DFT results

tetragonal ordered Ta0.5Nb0.5Ru (space group P4/mmm), biaxially strained by +2.25% in the (001) plane, cell otherwise fixed
functional: PET-OMAD-S (machine-learned potential)
strain energy per atom: 24.52 meV atom⁻¹
mean biaxial stress (tension positive): 10.74 GPa

trigonal gallium aluminum antimonide Ga2AlSb3 (space group P3m1)
functional: HSE06@PBE
calculated smallest valence-to-conduction band gap at the same k-point: 0.901 eV

tetragonal lanthanum tantalum oxide LaTaO4 (space group P-4m2)
functional: LAK
atomic volume: 13 Å^3/atom
experimental value: LaTaO4 (Cmc21): volume = 13.70 Å³/atom (diffraction)

marcasite-type RuSb2 (space group Pnnm), -0.75% biaxial strain in the (100) plane
functional: GGA-PBEsol
calculated Eg: 0.0 eV
experimental value: unstrained RuSb2 (Pnnm): band gap = 0.33 eV (electrical transport)

SnPtS2Se2, sheet
functional: HSE06
calculated smallest valence-to-conduction band gap at the same k-point: 1.891 eV

tetragonal manganese platinum arsenide MnPtAs (space group P42/mmc), in the MnPtSb lattice
functional: GGA-PBEsol
mean density of states in a window of roughly ±0.2 eV centred on EF: 0.445 states/eV per atom
spin polarization near the Fermi level: -10.90 %
maximum local spin moment: 4.109 μ_B

GeSi3 (space group P2/m), +1% uniaxial strain along [100], other dimensions held
functional: GGA-PBE
avg. NN distance rNN: 2.383 angstrom
shortest Si–X distance (X in the first shell): 2.348 angstrom
longest Si–neighbour distance in the first coordination sphere: 2.456 angstrom

rhombohedral ordered Hg0.5Mg0.5Se (space group R3m)
functional: GGA-PBEsol
atomic volume: 28 Å^3/atom

orthorhombic ordered In0.5Ga0.5Se0.25Te0.75 (space group Fmm2)
functional: GGA-PBE
length of lattice vector a: 6.713 angstrom
b: 11.96 angstrom
c-axis lattice parameter: 12.08 angstrom
ρ: 5.689 g/cm³
avg. NN distance rNN: 2.770 angstrom
shortest Se–X distance (X in the first shell): 2.466 angstrom

SnSb2Te4, two-dimensional (2D) nanosheet
functional: r²SCAN
calculated Eg: 0.8 eV

trigonal ordered Ge0.2Si0.8C (space group P3m1), (0001) in-plane biaxial strain of +0.5%
functional: PET-MAD-S 1.6+D3(BJ) (machine-learned potential)
strain energy per atom: 0.922 meV atom⁻¹
mean biaxial stress (tension positive): 2.756 GPa

trigonal strontium manganese arsenide SrMn2As2 (space group P-3m1)
functional: HSE06
remark: not the ground state
magnetic moment per atom: 1.8 Bohr magnetons per atom

trigonal MgHg2SeTe2 (space group P3m1)
functional: GGA-PBE
Hill-averaged shear modulus GH: 12.61 GPa
VRH Young's modulus: 33.88 GPa
c11: 56.56 GPa
c12: 28.34 GPa
c13: 23.77 GPa
c33: 60.44 GPa

trigonal ordered GaP0.5As0.5 (space group P3m1), P3m1 ordered phase, 17% dissimilar pairs
functional: r²SCAN
atomic volume: 21 Å^3/atom

tetragonal tantalum vanadium silicide TaV4Si3 (space group I4/mcm)
functional: GGA-PBEsol
atomic volume: 14 Å^3/atom

cubic iridium silicide IrSi2 (space group Fm-3m)
functional: AM05
mean density of states in a window of roughly ±0.2 eV centred on EF: 0.345 states/eV per atom
⟨vF⟩: 8.200 10⁵ m/s

ScGa2AlN4 (space group Cm)
functional: PET-MAD-S 1.6 (machine-learned potential)
Hill-averaged shear modulus GH: 82.66 GPa
VRH Young's modulus: 214.7 GPa

As2Se3, two-dimensional (2D) nanosheet, biaxial strain ε∥ = +1.6%
functional: PBE+D3
E_vac − E_VBM: 5.5 eV

orthorhombic ordered Ga1.5Al1.5N2As (space group Pmm2), uniaxial [010] strain of +1%
functional: r²SCAN
longest As–neighbour distance in the first coordination sphere: 2.361 angstrom
average lateral strain: -0.305 %

tetragonal ordered Hf0.25Zr0.75O2 (space group P-4m2), biaxially strained by +3% in the (001) plane, cell otherwise fixed
functional: GGA-PBE
remark: doubtful
hole effective mass (harmonic mean over directions): 1.415 m₀

trigonal indium gallium aluminum antimonide In2Ga3AlSb6 (space group P3m1)
functional: SevenNet-0+D3(BJ) (machine-learned potential)
min. optical phonon freq. at Γ (imag. as negative): 21.89 cm^-1

orthorhombic cobalt copper arsenide Co2CuAs (space group Pnma)
functional: GGA-PBE
maximum local spin moment: 0.920 μ_B

rhombohedral ordered Sn0.3Si0.2Ge0.5 (space group R3m), uniaxial [0001] strain of +1.6%
functional: GGA-PBE
mean density of states in a window of roughly ±0.2 eV centred on EF: 0.075 states/eV per atom
strain energy per atom: 2.107 meV atom⁻¹
applied uniaxial stress (σ > 0 for tension): 1.577 GPa

hexagonal iridium arsenide IrAs (space group P63/mmc), in the CoAs lattice
functional: r²SCAN
avg. NN distance rNN: 2.388 angstrom
average distance from the Ir site to its 8 nearest neighbors: 2.414 angstrom

stannite Cu2HgGeS4 (space group I-42m), +2% biaxial strain in the (001) plane
functional: r²SCAN
strain component in the direction normal to (001): -2.689 %

B2 MgAg
functional: PET-MAD-S 1.6 (machine-learned potential)
atomic volume: 18 Å^3/atom
experimental value: volume = 17.64 Å³/atom (diffraction)

tetragonal MnCoNi6 intermetallic (space group P4/mmm)
functional: SevenNet-l3i5 (machine-learned potential)
bulk modulus: 181 GPa

trigonal AgCuAl intermetallic (space group P3m1)
functional: GGA-PBE
mean density of states in a window of roughly ±0.2 eV centred on EF: 0.312 states/eV per atom
⟨vF⟩: 9.353 10⁵ m/s

monoclinic Pt3PdGe2Si2 (space group Pm)
functional: r2SCAN+rVV10
mean density of states in a window of roughly ±0.2 eV centred on EF: 0.236 states/eV per atom

LiIn3 (space group Pm-3m), on the lattice of YIn3
functional: GGA-PBE
Hill-averaged shear modulus GH: 8.20 GPa
VRH Young's modulus: 22.28 GPa
c11: 38.17 GPa
c12: 20.15 GPa
c44: 7.70 GPa
ν (Hill average): 0.358

BaFI (space group P4/nmm), on the lattice of BaFBr
functional: PBE+D3
electron band mass: 0.42 m₀

monoclinic ordered NbAs0.5P0.5 (space group Cc), (001) in-plane biaxial strain of +1.6%
functional: MACE-MPA-0 (machine-learned potential)
atomic volume: 17 Å^3/atom